{"formula": "Sm4SbSe3", "sg": "I4/mmm", "case": "-1% biaxial strain in the (001) plane", "xc": "DFT (PBEsol)", "cell volume per atom [Å³ per atom]": 27.3}
{"formula": "ZnHgSSe", "sg": "P3m1", "xc": "DFT (PBEsol)", "cell volume per atom [Å³ per atom]": 23.9}
{"formula": "body-centered cubic Nb", "case": "under uniaxial strain of -3% in the [001] direction", "observed": "unstrained Nb (Im-3m): volume = 18.56 Å³/atom (diffraction)", "xc": "DFT (PBEsol)", "cell volume per atom [Å³ per atom]": 17.4}
{"formula": "In4AgAl3", "sg": "P4/mmm", "xc": "AM05", "cell volume per atom [Å³ per atom]": 20.7}
{"formula": "In4AlP4Sb", "sg": "No. 160", "case": "under uniaxial strain of +0.5% in the [0001] direction", "xc": "r2SCAN meta-GGA", "cell volume per atom [Å³ per atom]": 26.4}
{"formula": "TiRu2Al5", "sg": "No. 47", "xc": "r²SCAN+rVV10", "cell volume per atom [Å³ per atom]": 14.2}
{"formula": "Ag3BiSe4", "sg": "No. 215", "xc": "PET-MAD-S 1.6 (machine-learned potential)", "cell volume per atom [Å³ per atom]": 28.5}
{"formula": "Zn2SiO4", "sg": "No. 122", "case": "under uniaxial strain of -3% in the [001] direction", "observed": "unstrained Zn2SiO4 (R-3): volume = 12.42 Å³/atom (diffraction)", "xc": "PET-MAD-S 1.6 (machine-learned potential)", "cell volume per atom [Å³ per atom]": 11.2}
{"formula": "LiZn5Ga4", "sg": "No. 166", "xc": "r2SCAN meta-GGA", "cell volume per atom [Å³ per atom]": 16.0}
{"formula": "PbBeZn2Te4", "sg": "P3m1", "xc": "HSE06 hybrid DFT", "cell volume per atom [Å³ per atom]": 30.7}
{"formula": "Ta2W3", "sg": "No. 166", "case": "under uniaxial strain of -1.5% in the [0001] direction", "xc": "r²SCAN-L", "cell volume per atom [Å³ per atom]": 16.7}
{"formula": "NbAu6Ag", "sg": "C2/m", "case": "-2.4% uniaxial strain along [001]", "xc": "PET-MAD-S 1.6 (machine-learned potential)", "cell volume per atom [Å³ per atom]": 17.6}
{"formula": "MgCd7Te8", "sg": "No. 121", "xc": "DFT (PBEsol)", "cell volume per atom [Å³ per atom]": 34.1}
{"formula": "CuAu-type InGaP2", "xc": "LAK", "cell volume per atom [Å³ per atom]": 23.8}
{"formula": "Ir7Hg", "sg": "No. 225", "case": "ε_biax = -0.5% in the (111) plane", "xc": "r2SCAN meta-GGA", "cell volume per atom [Å³ per atom]": 14.8}
{"formula": "ScBiS3", "sg": "No. 11", "xc": "r2SCAN meta-GGA", "cell volume per atom [Å³ per atom]": 26.0}
{"formula": "Ta5Al", "sg": "No. 12", "case": "at p = 3 GPa", "xc": "MACE-MPA-0 (machine-learned potential)", "cell volume per atom [Å³ per atom]": 17.5}
{"formula": "AgInTeSe", "sg": "No. 9", "case": "67% unlike-species pairs, P1 ordering", "xc": "HSE06 hybrid DFT", "cell volume per atom [Å³ per atom]": 31.1}
{"formula": "K2NaBi", "sg": "No. 194", "xc": "r2SCAN meta-GGA", "cell volume per atom [Å³ per atom]": 39.6}
{"formula": "BeMg2Te3", "sg": "No. 36", "xc": "DFT-LDA", "cell volume per atom [Å³ per atom]": 28.2}
{"formula": "Cr2NiAu", "sg": "No. 123", "case": "under uniaxial strain of -1.2% in the [110] direction", "xc": "PET-OMat-S (machine-learned potential)", "cell volume per atom [Å³ per atom]": 12.7}
{"formula": "Pb5C3Ge2", "sg": "No. 156", "xc": "PET-MAD-S 1.6 (machine-learned potential)", "cell volume per atom [Å³ per atom]": 23.9}
{"formula": "MgGaSiN3", "sg": "No. 9", "case": "ε_biax = -1% in the (001) plane", "xc": "SevenNet-l3i5 (machine-learned potential)", "cell volume per atom [Å³ per atom]": 11.0}
{"formula": "CeIrAl4Ga2", "sg": "No. 123", "case": "at p = 3 GPa", "xc": "r²SCAN-L", "cell volume per atom [Å³ per atom]": 17.8}